Computed values

formula, space group, case, theory, remark, result, measured
tetragonal zircon BiVO4, "I41/amd, #141", "Ni_Bi, 1 out of 8", r²SCAN, -, computed width of the largest electronic gap close to E_F 1.064 eV; computed gap between the highest occupied and lowest unoccupied levels 0.264 eV, -
LiVF6, "C2/m, #12", -, HISS, -, computed width of the largest electronic gap close to E_F 5.922 eV; computed gap between the highest occupied and lowest unoccupied levels 5.922 eV, -
Ba2AgSbO6, "I4/m, #87", "V_Sb⁰, simulation box of 50 atoms", PBEsol, doubtful, computed width of the largest electronic gap close to E_F 0.401 eV, -
BeCd3Se4, "P-43m, #215", "Tl_Cd, 1 out of 12", r²SCAN, -, computed width of the largest electronic gap close to E_F 0.773 eV; computed gap between the highest occupied and lowest unoccupied levels 0.000 eV, -
SrCa2Te3, "P-3m1, #164", "P_Te (next to 6 Ca), x_P = 16.7%", HSE06, -, computed width of the largest electronic gap close to E_F 1.030 eV; computed gap between the highest occupied and lowest unoccupied levels 0.755 eV; net μ_spin per cell 1 μ_B, -
Li2Cu2TiS4, "I-42m, #121", "V_S⁰, simulation box of 36 atoms", vdW-DF-C09, -, computed width of the largest electronic gap close to E_F 1.406 eV; computed gap between the highest occupied and lowest unoccupied levels 1.406 eV, -
ordered In0.125Al0.875N, "Cm, #8", "V_Al⁰ (site 3 of 5), simulation box of 32 atoms", HSE06, -, computed width of the largest electronic gap close to E_F 1.381 eV; computed gap between the highest occupied and lowest unoccupied levels 1.371 eV; net μ_spin per cell 3 μ_B; maximum local spin moment 0.647 μ_B, -
Pb3O4, "Pbam, #55", "Cd_Pb (site 2 of 2), 1 out of 12", r²SCANh, -, computed width of the largest electronic gap close to E_F 2.079 eV; computed gap between the highest occupied and lowest unoccupied levels 2.079 eV, "undoped Pb3O4 (P42/mbc): band gap = 2.1 eV (powder, optical)"
Ag3PSe4, "Pmn21, #31", "Sb_Se (site 1 of 3), 1 out of 16", DD-PBE0, -, computed width of the largest electronic gap close to E_F 0.728 eV; computed gap between the highest occupied and lowest unoccupied levels 0.728 eV; net μ_spin per cell 1 μ_B; maximum local spin moment 0.257 μ_B, -
SiSe2, "P21/c, #14", "I_Se (site 2 of 4), 1 out of 16", HSE06+D3(BJ), -, computed width of the largest electronic gap close to E_F 1.638 eV; computed gap between the highest occupied and lowest unoccupied levels 0.000 eV, undoped SiSe2 (phase not stated): band gap = 2.4 eV
ordered Sr0.5Ca0.5HfO3, "Imm2, #44", "Zr_Hf, 1 out of 6", CAM-B3LYP, -, computed width of the largest electronic gap close to E_F 8.846 eV; computed gap between the highest occupied and lowest unoccupied levels 8.846 eV, -
Na2B2Se7, "P-1, #2", "Sr_Na, 1 out of 8", EV93, -, computed width of the largest electronic gap close to E_F 1.255 eV; computed gap between the highest occupied and lowest unoccupied levels 0.000 eV, -
hexagonal Rb2GeF6, "P63mc, #186", "Ba_Rb (site 1 of 2), 1 out of 8", r²SCAN, doubtful: the cell isn't fully relaxed, computed width of the largest electronic gap close to E_F 4.137 eV; computed gap between the highest occupied and lowest unoccupied levels 0.542 eV, -
ThNF, R-3m, "Ce substituting for Th, 1 in 8", HISS, -, computed width of the largest electronic gap close to E_F 2.898 eV; computed gap between the highest occupied and lowest unoccupied levels 2.898 eV, undoped ThNF (R-3m): band gap = 3.0 eV (approximate experimental value)
Sn2TiO4, P42/mbc, "Fe substituting for Sn, 1 in 8", HISS, -, computed width of the largest electronic gap close to E_F 2.265 eV; computed gap between the highest occupied and lowest unoccupied levels 2.265 eV; net μ_spin per cell 4 μ_B; maximum local spin moment 3.413 μ_B, "Sn2TiO4 (P42/mbc): optical gap = 1.5 eV (roughly, the onset of the photovoltage, at an unstated temperature, by surface photovoltage spectroscopy, on a powder)"
zinc-blende MgSe, "F-43m, #216", "Hf_Mg, 1 out of 27", HSE06, doubtful, computed width of the largest electronic gap close to E_F 3.422 eV, "undoped MgSe (zincblende, F-43m): band gap = 4.0 eV"